Calculated properties

revPBE+D3(BJ) run on rutile SnO₂ finished: calculated E_g (direct) = 0.702 eV [measured: band gap = 3.5 eV (approximate)]
DFT-PBE run on rutile ZnF₂(001) surface in P4₂/mnm, 4.8 Å thick layer finished: ionization potential (IP) = 7.91 eV
DFT-PBE run on NiBi2 in C2/m, (001) surface, 16.4 Å film finished: density of states within about 0.2 eV of the Fermi energy = 0.539 states/eV per atom
PW91 run on monoclinic IrPtSi₂ in P2₁/m finished: E_form = -0.70 eV per atom
DFT-PBE run on CaZn2Sb2 in P-3m1 finished: density of states within about 0.2 eV of the Fermi energy = 0.042 states/eV per atom
DFT (LDA) run on trigonal Al₂AsP in P3m1, V_Al[0] (next to 3 As and 1 P), 32-atom supercell, elemental reference states finished: E_form = 4.09 eV
GFN1-xTB (tight binding) run on rhombohedral InGaAl₂P₄ in R3m finished: bulk modulus K = 70 GPa
DFT-PBEsol run on ZrC, film with its surfaces parallel to the (001) planes, t ≈ 9 Å, outermost Zr atoms replaced with V finished: WF = 4.76 eV
HSE06@PBE run on 2H-SiC in P63mc finished: calculated bandgap = 3.20 eV [measured: band gap = 3.2 eV (2H)]
SevenNet-0 (machine-learned potential) run on monoclinic PdPt₂Co₃O₆(010) surface in C2/m, 12.7 Å thick layer finished: surface formation energy = 0.66 J/m2
DFT-PBEsol run on cubic Co in Fm-3m finished: atomic volume = 10.4 Å³ per atom [measured: volume = 11.13 Å³/atom (291 K, diffraction)]
PBE+rVV10L run on tetragonal Ta₂Ti₂P₃N in I4/mmm (remark: doubtful: it includes the strain energy of another functional's geometry) finished: alloy formation enthalpy from the P4/mmm parent compounds TaTiN₂ and TaTiP₂ = 185.6 meV/atom
DFT-PBEsol run on δ-TiH₂ in Fm-3m, N_H, 1/16 substitution finished: density of states within about 0.4 eV of the Fermi energy = 0.393 states/eV per atom
HSE03 run on ilmenite-type NiTiO₃(10-11) surface, 8.4 Å thick layer finished: CBM depth below vacuum = 3.69 eV
DFT-r2SCAN run on cubic Ge₅C₃ in P-43m finished: modulus of rigidity (Hill average) = 107.9 GPa, isotropic Young's modulus in the Voigt–Reuss–Hill (VRH) scheme = 257.4 GPa, elastic modulus C11 = 248.4 GPa, elastic modulus C12 = 85.01 GPa, elastic modulus C44 = 130.0 GPa, Γ-point frequency of the computational cell's topmost phonon branch = 621.6 cm⁻¹
DFT-PBE run on TaWGe₂Si₂, film with its surfaces parallel to the (100) planes, about 8 Å thick, orientation given in the ordered crystal's axes, with carbon in place of the outermost germanium finished: mean NN distance = 2.254 Å, thickness excluding van der Waals radii = 6.510 Å, d_NN between a substituted site and the rest of the film = 2.005 Å
DFT-PBE run on rhombohedral GaAl₃N₂As₂ in R3m, Si_N (next to 3 Al and 1 Ga), 1/8 substitution (remark: doubtful: it includes the strain energy of another functional's geometry) finished: substitution energy E_sub = 1.65 eV
optB88-vdW run on PdSe2 in Pbca, neutral Pd-on-Se antisite, 24-atom cell finished: density of states within about 0.4 eV of the Fermi energy = 0.576 states/eV per atom
LAK run on Bi2BrCl5, sheet (remark: doubtful) finished: CBM depth below vacuum = 4.31 eV
vdW-DF-cx run on orthorhombic HfGeO₄ in Cmmm, Oᵢ[0], 24-atom supercell, elemental reference states (remark: doubtful: it includes the strain energy of another functional's geometry) finished: E_form = 0.92 eV
DFT-PBE run on monoclinic InGaAl₂N₄(010) surface in Cm, 8.1 Å thick layer (remark: doubtful: it includes the strain energy of another functional's geometry) finished: surface formation energy = 1.60 J/m2
DFT-PBEsol run on BaSrHf2O6 in Imm2 finished: a-axis length = 5.813 Å, b = 8.185 Å, cell parameter along the c axis = 5.826 Å, crystallographic density D_x = 8.122 g/cm3, mean NN distance = 2.178 Å, mean interatomic distance between hafnium and its 6 nearest neighbouring atoms = 2.072 Å
r²SCAN+D3(BJ) run on trigonal HfZrSe₃Te in P3m1, V_Hf[0], 24-atom simulation cell finished: density of states within about 0.4 eV of the Fermi energy = 0.192 states/eV per atom
DFT-PBEsol run on cubic TaV₄Mo in F-43m, Mo_Ta[0], 24-atom simulation cell finished: average nearest-neighbor outward relaxation at the defect site = -0.008 Å, largest atomic shift in the host crystal = 0.015 Å
DFT-r2SCAN run on orthorhombic PtNiGeSi(010) surface in Pmc2₁, 17.9 Å thick layer finished: DOS at E_F = 0.437 states/eV per atom
DFT-PBEsol run on zinc blende InP(110) surface in F-43m, 12.5 Å thick layer finished: ionization potential (IP) = 5.19 eV [measured: ionisation energy = 5.69 eV ((110) face, photoelectric threshold)]
DFT-PBEsol run on GeSi5 in P3m1, (11-20) surface, 3.9 Å film, hydrogen-capped finished: ionization potential (IP) = 5.04 eV
PET-OMat-S (machine-learned potential) run on thortveitite-type Mg₂As₂O₇ finished: atomic volume = 12.3 Å³ per atom [measured: volume = 11.77 Å³/atom (diffraction)]
RPBE run on cubic Li₂O(111) surface in Fm-3m, 13.2 Å thick layer (remark: doubtful) finished: calculated bandgap = 3.56 eV [measured: bulk Li2O (Fm-3m): band gap = 8.0 eV]
HSE06@PBE run on rhombohedral Zn₂STe(11-20) surface in R3m, 4.0 Å thick layer finished: CBM depth below vacuum = 2.76 eV
DFT-HSE06 run on beta-NaBH₄(001) surface in P4₂/nmc, 5.8 Å thick layer finished: ionization potential (IP) = 7.71 eV
DFT-PBEsol run on orthorhombic WMo in Pmmm, Zr_W (next to 4 Mo and 4 W), doped with 25% zirconium finished: a-axis length = 3.171 Å, b = 4.482 Å, cell parameter along the c axis = 9.039 Å, average bond length at the dopant site (8 nearest neighbors) = 2.796 Å, ΔV/V (per-atom volumes) = 3.373 %